First-principles data

ordered Si₀.₃₇₅Ge₀.₆₂₅ (P-43m, no. 215) by PW91 => bulk modulus 72 GPa
B2 MgSc (Pm-3m) by r2SCAN => atomic volume 23.3 Å³/atom
FeRu (R-3m, no. 166) by LAK (remark: not the ground state; doubtful: it includes the strain energy of another functional's geometry) => E_f 0.23 eV/atom
Mo2Co (Fm-3m), at 6 GPa by PBE => DOS within ~0.2 eV of EF 1.222 states/eV per atom
KO₆ScSn₂ (Amm2, no. 38), on the lattice of KScTi2O6 by PBE => effective mass of electrons 0.27 m₀
nickel selenide (NiSe), isolated sheet by PBE => work function φ 4.55 eV
lepidocrocite (FeHO₂) (Cmcm, no. 63), at 2.5 GPa by PET-OMat-S (machine-learned potential) (remark: not the ground state; doubtful: the cell's symmetry or starting geometry may have kept it from a lower structure) => atomic volume 9.0 Å³/atom; vs expt.: FeHO2 (Cmcm) at ambient pressure: volume 9.26 Å³/atom (diffraction)
ordered Ni₂Hf₀.₅Zr₀.₅Si₂ (Cmmm, no. 65) by PBE => DOS within ~0.2 eV of EF 0.539 states/eV per atom
Sr3Al2Sn2 (Immm), +4.5% biaxial strain in the (001) plane by PBEsol => DOS within ~0.2 eV of EF 0.329 states/eV per atom, strain-induced change in total energy 29.75 meV atom⁻¹, average in-plane normal stress (+ tensile, − compressive) 3.148 GPa
LiCaN (Pnma), -1% biaxial strain in the (001) plane by PBEsol => εs 12.9
WReO6 (P4/mmm) by PET-OMAD-S (machine-learned potential) => atomic volume 13.5 Å³/atom
WP (P-6m2) by PBE => DOS within ~0.2 eV of EF 0.396 states/eV per atom, mean carrier speed at the Fermi energy 6.626 10⁵ m/s
In₃NaP₄Sr (P-43m, no. 215) by r²SCAN+D3(BJ) => atomic volume 27.2 Å³/atom
tungsten diselenide (WSe₂), isolated sheet, +6% uniaxial strain in its plane, at right angles to a shortest lattice vector by HSE06 => computed band-gap energy 0.00 eV
Co₂Fe₂Ni (R3m, no. 160) by LDA (remark: doubtful: it includes the strain energy of another functional's geometry) => E_f 0.08 eV/atom
ordered AlP₀.₂₅As₀.₅Sb₀.₂₅ (R3m, no. 160) by vdW-DF-cx => E_f -0.39 eV/atom
inverse Heusler AlCoMn₂ (F-43m, no. 216) by r2SCAN (remark: doubtful) => lowest zone-center optical phonon frequency (negative if imaginary) 169.4 cm⁻¹
B20 GeRu (P2₁3, no. 198), +2% biaxial strain in the (111) plane by GW (G₀W₀@PBE) (remark: doubtful: the step to a band edge, which was taken from another method's bands, may not hold here) => computed band-gap energy 0.20 eV; vs expt.: unstrained GeRu (B20 cubic, P213): band gap 0.15 eV (ceramic, electrical resistivity)
ordered Mg₀.₇₅Cd₀.₁₂₅Zn₀.₁₂₅O (P2/m, no. 10), +1.5% biaxial strain in the (010) plane by HSE06@PBE => computed band-gap energy 4.22 eV
ordered Ga₀.₈Al₀.₂As (Imm2, no. 44) by HSE06@PBE => computed direct band gap 1.397 eV; vs expt.: Ga0.8Al0.2As (alloy, F-43m): band gap 1.7 eV (film, host layers of quantum well solar cell)
CoNiRuSi₆ (P3m1, no. 156) by PBE (remark: doubtful: it includes the strain energy of another functional's geometry) => E_f -0.33 eV/atom
BP (R-3m) by r2SCAN (remark: doubtful: it includes the strain energy of another functional's geometry) => E_f -0.37 eV/atom; vs expt.: BP (cubic, F-43m): formation enthalpy -27.6 kcal/mol (298 K)
AgTlTe (Pnma), +1.6% biaxial strain in the (001) plane by TASK (remark: doubtful) => effective mass of electrons 0.24 m₀
copper(II) selenide (CuSe) (Fm-3m, no. 225) by revPBE (remark: doubtful: it includes the strain energy of another functional's geometry) => total energy with respect to the P63/mmc structure 92.48 meV atom⁻¹